First-principles data

Calculations on tin germanide (SnGe3) (P3m1) (-2% axial strain in the [11-20] direction) with DFT (PBEsol) yield a density of states within about 0.2 eV of the Fermi level of 0.100 states/eV per atom, an energy relative to the unstrained cell of 3.092 meV/atom and a uniaxial stress, positive in tension of -1.886 GPa.

Calculations on Ti4IrPt3Ge4 (P-43m) with DFT (PBEsol) yield a bulk modulus of 170 GPa.

With DFT (r2SCAN), we obtain for SiO2 (Pna2_1) (remark: without LO-TO splitting) a highest zone-center phonon of 1207 cm-1. As measured, SiO2 (P42/mnm) has a highest zone-centre phonon of 966.2 cm⁻¹ (Raman).

Calculations on cadmium mercury zinc telluride (CdHg2ZnTe4) (I-4) with MACE-MPA-0 (machine-learned potential) yield a lowest optical phonon at the zone centre (negative if imaginary) of 27.60 cm⁻¹.

With MACE-MPA-0 (machine-learned potential), we obtain for Mg3Sr (Fm-3m) a volume of 28 Å³/atom.

Calculations on InGa3PSb3 (P3m1) with DFT (LDA) yield a volume of 27 Å³/atom.

With DFT (PBEsol), we obtain for delafossite CuGaO2 (R-3m) (uniaxial [0001] strain of +1.6%, laterally clamped) an energy relative to the unstrained cell of 3.985 meV/atom and a uniaxial stress, positive in tension of 7.560 GPa.

Calculations on ilmenite-type MgGeO3 (R-3) (+0.5% axial strain in the [0001] direction) with DFT (r2SCAN) yield a volume of 10 Å³/atom. Measurements on unstrained MgGeO3 (R-3) find a volume of 9.67 Å³/atom (diffraction).

Calculations on KTlS3 (Cmc21) with DFT (PBEsol) yield a volume of 25 Å³/atom.

Calculations on Zr2P2S (I4/mmm) with rSCAN yield a density of states within about 0.2 eV of the Fermi level of 0.173 states/eV per atom.

With rVV10, we obtain for hafnium vanadium oxide (HfV2O4) (I4_1/amd) a calculated smallest direct gap of 0.888 eV.

Calculations on Al3Ga2PAs4 (Imm2) with DFT (r2SCAN) yield a lowest optical phonon at the zone centre (negative if imaginary) of 71.05 cm⁻¹.

With hybrid DFT (HSE06), we obtain for Mg2Se3S (Pm) a volume of 24 Å³/atom.

With PET-OMat-S (machine-learned potential), we obtain for calcium zirconium nitride (CaZrN2) (R-3m) (+0.5% equibiaxial strain in (0001)) a volume of 14 Å³/atom.

Calculations on SnSi5C6 (P-4m2) with TASK (remark: doubtful) yield a hole mass (harmonic mean over directions) of 0.537 m_e.

With AM05, we obtain for intermetallic ScPdNi4 (F-43m) a density of states within about 0.4 eV of the Fermi level of 1.288 states/eV per atom.

With hybrid DFT (HSE06), we obtain for intermetallic BaAu2GaIn (F222) a calculated band gap of 0.0 eV.

Calculations on intermetallic NbMnPt2 (I4/mmm) with SevenNet-l3i5 (machine-learned potential) (remark: not the ground state) yield a formation energy of -0.6 eV/atom.

With hybrid DFT (HSE06), we obtain for zinc arsenide (ZnAs2) (Pna2_1) a volume of 24 Å³/atom. In experiments on ZnAs2 (P21/c), the volume is 23.29 Å³/atom (diffraction).

Calculations on intermetallic ScPtGa (P6_3/mmc) with MACE-MPA-0 (machine-learned potential) (remark: without LO-TO splitting) yield a highest zone-center phonon of 217 cm-1.

With DFT (PBEsol), we obtain for CuAlO2 (Pna21) (remark: doubtful) a mean electronic relative permittivity of 4.827 and a long-wavelength refractive index (mean over directions) of 2.197. In experiments on CuAlO2 (R-3m), the electronic permittivity is 5.1 (single crystal, in the basal plane, fit to refractive-index dispersion from interference fringes).

Calculations on Ca2CuAuZn4Sn2 (Amm2) with N12 (remark: doubtful: it relaxed to a cell whose proportions differ from the given one's by over 8%) yield a density of states within about 0.4 eV of the Fermi level of 0.426 states/eV per atom and an energy of mixing from CaAuZn2Sn and CaCuZn2Sn in the I4mm structure of 1.327 meV/atom.

Calculations on calcium lanthanum oxide (CaLa2O4) (Fd-3m) with DFT (PBEsol) yield an elastic constant C44 of 40.25 GPa, a Poisson's ratio (Hill average) of 0.333, a longitudinal speed of sound in a polycrystal of 5.394 km/s, a transverse speed of sound in a polycrystal of 2.696 km/s and an elastic Debye temperature of 342.3 K.

Calculations on Pb2MgN6C6O6 (R-3) with DFT (r2SCAN) yield a volume of 11 Å³/atom.

With PBEsol+SOC, we obtain for Ni7Hg (Fm-3m) a density of states within about 0.2 eV of the Fermi level of 1.474 states/eV per atom, a largest spin moment on one atom of 0.559 μB and a largest orbital moment on one atom, in size of 0.054 μB.

Calculations on CsGaSbH (P3m1) with r2SCAN+D4 yield an electron effective mass of 0.07 m_e.

Calculations on intermetallic ZrGa7 (Fm-3m) with PET-MAD-S 1.6 (machine-learned potential) yield a bulk modulus of 82 GPa.

With vdW-DF3-opt1, we obtain for TaPt2Al (P4/mmm) a volume of 15 Å³/atom.

Calculations on BaMgZn2Al2 (P-3m1) with MACE-MPA-0 (machine-learned potential) (remark: without LO-TO splitting) yield a highest zone-center phonon of 233 cm-1.

With DFT (LDA), we obtain for cesium zinc antimonide (CsZnSb) (R3m) a hole mass (harmonic mean over directions) of 0.092 m_e, a shear modulus (Hill average) of 9.97 GPa, a Young's modulus (Hill average) of 26.72 GPa, an elastic constant C11 of 71.51 GPa and an elastic constant C12 of 24.04 GPa.

With DFT (r2SCAN), we obtain for magnesium iridium rhodium silicide (Mg3Ir2RhSi3) (P-62m) (remark: doubtful) a resistivity at 300 K of 42 μΩ cm.

Calculations on SrGeN2 (I-42d) with HSE06+BSE yield a refractive index at 589 nm with excitons of 2.496.